| formula | symmetry | case | theory | remark | result | measured |
|---|---|---|---|---|---|---|
| Mg2ZrGeO6 | R3 | - | AM05 | - | conduction-band effective mass 0.70 m₀ | - |
| Cs2PtC2 | P-3m1 | +3% uniaxial strain along [0001] | PBEsol | - | volume per atom 28.8 Å³ per atom | unstrained Cs2PtC2 (P-3m1): volume 28.71 Å³/atom (diffraction) |
| In2PSb | P3m1 | - | PBEsol | - | E_form -0.09 eV atom⁻¹ | - |
| InS | P-6m2 | - | LDA | - | computed bandgap energy 0.59 eV | InS (Pnnm): band gap 1.9 eV (single crystal, 300 K, optical measurements) |
| AlBNAs | P-6m2 | -0.5% biaxial strain in the (0001) plane | PBE+D3(BJ) | - | volume per atom 15.1 Å³ per atom | - |
| Al2PSb | R3m | -1.5% biaxial strain in the (10-10) plane | LDA | - | E_strain 4.717 meV per atom; average in-plane stress (σxx + σyy)/2 (tensile > 0) -2.112 GPa | - |
| In3GaSe2S2 | P3m1 | -3% biaxial strain in the (0001) plane | PBE | - | computed minimum vertical band gap 1.100 eV | - |
| Al4NPAs2 | P-42m | - | PBEsol | - | mass density 3.417 g/cm3; average distance from each atom to its closest neighbor 2.149 Å; lattice parameter a 5.276 Å; length of lattice vector c 5.285 Å; average distance from the Al site to its first coordination shell 2.000 Å | - |
| SrCaPb2O6 | P4/mmm | - | PBE | doubtful | average DOS within approximately ±0.2 eV of the Fermi level 0.077 states/eV per atom | - |
| Cd5ZnSSe5 | Pm | - | PBE | - | conduction-band effective mass 0.06 m₀ | - |
| MgNi3O4 | R-3m | at 6 GPa | PBE | - | magnetic moment per atom 0.00 μ_B/atom | - |
| α-tin | - | - | PBEsol | - | volume per atom 34.9 Å³ per atom | volume 34.19 Å³/atom (diffraction) |
| K6Si2O7 | P21/c | +4.5% biaxial strain in the (100) plane | r2SCAN | - | conduction-band effective mass 0.49 m₀ | - |
| InScPI | P4mm | at 3 GPa | LDA (VWN) | - | average DOS within approximately ±0.2 eV of the Fermi level 0.362 states/eV per atom; mean Fermi speed 3.915 10⁵ m/s | - |
| ScGaO3 | P6_3/mmc | - | PET-MAD-S 1.6 (machine-learned potential) | - | volume per atom 11.0 Å³ per atom | - |
| TaAsCl | - | two-dimensional (2D) nanosheet, +0.8% uniaxial strain along a shortest lattice vector | PET-MAD-S 1.6 (machine-learned potential) | - | E_strain 0.311 meV per atom; σ2D (uniaxial, tensile positive) 0.375 N/m | - |
| SnSiO4 | I4_1md | - | PBE | - | mass density 5.635 g/cm3; average distance from each atom to its closest neighbor 1.824 Å; lattice parameter a 6.465 Å; length of lattice vector c 5.944 Å; avg. NN distance at the Si site (6 neighbors) 1.860 Å | - |
| In4P3Sb | Amm2 | +1.2% uniaxial strain along [010] | PBE | - | lattice parameter a 4.327 Å; unit cell dimension b 8.785 Å; length of lattice vector c 12.20 Å; mass density 4.827 g/cm3; average distance from each atom to its closest neighbor 2.624 Å; minimum distance from P to its nearest neighbors 2.580 Å | - |
| Ca3Ga2N4 | C2/c | - | GLLB-SC | - | reciprocal of the direction-averaged inverse hole effective mass 0.715 m₀ | - |
| Na2GeO3 (sodium germanate) | Cmc2_1 | on the lattice of Na2SiO3 | r2SCAN | - | computed minimum vertical band gap 4.202 eV | - |
| HfCoGe2Si2 | R3m | - | MACE-MPA-0 (machine-learned potential) | - | shear modulus (VRH average) 55.40 GPa; Young's modulus (Voigt–Reuss–Hill average) 143.9 GPa; C11 162.5 GPa; C12 83.86 GPa; C13 89.40 GPa; C33 244.8 GPa | - |
| In3AlP2N2 | Cm | - | PET-MAD-S 1.6 (machine-learned potential) | - | energy relative to the Amm2 ordering 29.18 meV per atom | - |
| ZrVSi2 | Pmc2_1 | - | PET-OMAD-S (machine-learned potential) | - | shear modulus (VRH average) 92.45 GPa; Young's modulus (Voigt–Reuss–Hill average) 230.6 GPa | - |
| Ag3AsSe4 | I-42m | - | vdW-DF-C09 | - | computed bandgap energy 0.00 eV | - |
| Zr2Se3Te | P-3m1 | - | PBE+D3(BJ) | - | average DOS within approximately ±0.4 eV of the Fermi level 0.236 states/eV per atom | - |
| L12 NiPt3 | - | - | r2SCAN | not the ground state; without LO-TO splitting | highest optical phonon frequency at Γ 204 cm^-1 | - |
| Ga4Te3Se | P3m1 | +1% uniaxial strain along [0001] | r2SCAN+D3(BJ) | - | reciprocal of the direction-averaged inverse hole effective mass 0.278 m₀ | - |
| KLaRu2O6 | P4/mmm | +1.2% shear strain between [110] and [001] | PBEsol | doubtful | magnetic moment per atom 0.06 μ_B/atom | - |
| Sc2Ge2S5 | P-3m1 | - | HSE06 | - | computed bandgap energy 1.36 eV | - |
| 1T-tin diselenide | P-3m1 | +3% uniaxial strain along [1-100], other dimensions held | HSE06@PBE | - | computed minimum vertical band gap 1.177 eV | unstrained SnSe2 (P-3m1): smallest direct gap 1.62 eV (optical measurement) |
| stannite Cu2CdSiTe4 | I-42m | - | mBJ | - | computed minimum vertical band gap 0.957 eV | - |
| SnO (tin monoxide) | Cmce | - | rev-vdW-DF2 | - | reciprocal of the direction-averaged inverse hole effective mass 0.884 m₀ | - |